Computed values

| Formula | Space group | Case | Method | Remark | Result | measured |
|---|---|---|---|---|---|---|
| CuHfMoZr | F-43m | - | HSE06 | - | computed electronic band gap 0.0 eV | - |
| CdMg3O4 | Pmm2 | at the lattice parameters of Mg3ZnO4 | optB86b-vdW | - | computed electronic band gap 1.2 eV | - |
| Al5Cu | P2/m | - | EAM (force field) | - | bulk modulus B0 93 GPa | - |
| AlCaCu2 | R-3m | - | GGA-PBEsol | - | ΔHf -0.2 eV atom⁻¹ | - |
| CaNb2Pt2 | I4/mmm | - | HSE06 | - | computed electronic band gap 0.0 eV | - |
| Mg2SeTe | R-3m | - | r²SCAN | - | orientationally averaged effective hole mass (harmonic average) 0.346 m_0; energy relative to the P3m1 phase 53.00 meV per atom | - |
| Be2MgSe5Zn2 | R3m | - | GGA-PBEsol | - | bulk modulus B0 65 GPa | - |
| Y2Te3 | R-3c | - | GGA-PBEsol | - | cell volume per atom 34 A^3/atom | - |
| CaLaPt4 | F-43m | - | r²SCAN | - | cell volume per atom 19 A^3/atom | - |
| MoRhTaV | F-43m | - | PET-OMat-S (machine-learned potential) | - | longitudinal acoustic velocity (polycrystalline average) 5.209 km s⁻¹; polycrystalline transverse sound velocity 2.545 km s⁻¹; elastic Debye temperature θD 342.4 K | - |
| Cu2Ge | Fm-3m | - | r²SCAN+D3(BJ) | - | average DOS within approximately ±0.2 eV of the Fermi level 0.361 states/eV per atom; average Fermi velocity 10.92 10⁵ m/s | - |
| Cu2InGaSe2S2 | Fmm2 | - | GGA-PBEsol | - | bulk modulus B0 74 GPa | - |
| BeAg2GeSe4 | I-42m | - | HISS | - | computed electronic band gap 1.4 eV | - |
| Cu3Ni | C2/m | - | HSE06 | - | average DOS within approximately ±0.4 eV of the Fermi level 0.278 states/eV per atom; maximum site-projected spin moment 0.913 μ_B | - |
| C15 LaRu2 | - | - | r²SCAN | - | average DOS within approximately ±0.2 eV of the Fermi level 1.267 states/eV per atom | - |
| HgMgSe4Zn2 | P-4m2 | - | HISS | - | computed minimum direct band gap 2.105 eV; orientationally averaged effective hole mass (harmonic average) 0.359 m_0; Hill shear modulus 23.42 GPa; Young's modulus (Voigt–Reuss–Hill average) 62.17 GPa; second-order elastic constant C11 97.82 GPa; second-order elastic constant C12 31.04 GPa | - |
| AgCuGa2O4 | P-6m2 | under an applied pressure of 3 GPa | GGA-PBEsol | without LO-TO splitting | highest-frequency Γ mode without LO–TO splitting 742 cm⁻¹ | - |
| AuLa2 | P-3m1 | - | SOGGA | - | ρλ along the c-axis 15.08 10⁻¹⁶ Ω m² | - |
| InPd2Sn | P4/mmm | - | GGA-PBEsol | - | ΔHf -0.5 eV atom⁻¹ | - |
| AlCu2Mn | Fm-3m | at the lattice parameters of MnNi2Al | MACE-MPA-0 (machine-learned potential) | - | wavenumber of the lowest-lying optical phonon at the Brillouin zone centre (negative if imaginary) 163.5 cm⁻¹ | - |
| C | Fd-3m | -2.4% uniaxial strain along [111] | GGA-PBEsol | - | elastic strain energy 13.31 meV per atom; uniaxial stress (tension positive) -31.16 GPa | - |
| Bi5Ga3In2 | I-4m2 | (100) biaxial strain, ε = +2.4% | r²SCAN | without LO-TO splitting | highest-frequency Γ mode without LO–TO splitting 178 cm⁻¹ | - |
| K2PtS2 | Cmc2_1 | - | GGA-PBEsol | - | bulk modulus B0 38 GPa | - |
| Li2Nb2SSe3 | P3m1 | - | HSE06 | - | length of lattice vector a 3.452 Å; cell parameter along the c axis 13.40 Å; mass density 5.629 g/cm³; average nearest-neighbor distance 2.574 Å; shortest Nb–X distance (X in the first shell) 2.510 Å; maximum first-shell Nb–neighbour separation r_max 2.600 Å | - |
| BaCd2O4Tl2 | C2/m | - | GGA-PBEsol | - | polycrystalline transverse sound velocity 1.555 km s⁻¹; elastic Debye temperature θD 191.5 K | - |
| Br2FHRb4 | P2/m | - | HSE06 | doubtful | effective mass of electrons 0.98 m_0 | - |
| Al4GaSb5 | I-4 | - | r²SCAN+D3(BJ) | - | orientationally averaged effective hole mass (harmonic average) 0.177 m_0 | - |
| B1 NZr | - | (111) biaxial strain, ε = -3% | LDA | - | cell volume per atom 11 A^3/atom | unstrained NZr (Fm-3m): volume 11.99 Å³/atom (diffraction) |
| Cu3Sn | P63/mmc | - | HSE06 | without LO-TO splitting | highest-frequency Γ mode without LO–TO splitting 204 cm⁻¹ | - |
| Ca4Cl3I5 | Cm | - | PET-MAD-S 1.6+D3(BJ) (machine-learned potential) | - | bulk modulus B0 14 GPa | - |
| Ga2O6Sr3 | I4/mmm | - | r²SCAN | - | mass density 5.533 g/cm³; average nearest-neighbor distance 2.074 Å; length of lattice vector a 3.851 Å; cell parameter along the c axis 20.17 Å; average distance from the Ga site to its 5 nearest neighbors 1.945 Å | - |
| PdSe2 | Pbca | - | r²SCAN | - | cell volume per atom 20 A^3/atom | volume 21.20 Å³/atom (diffraction) |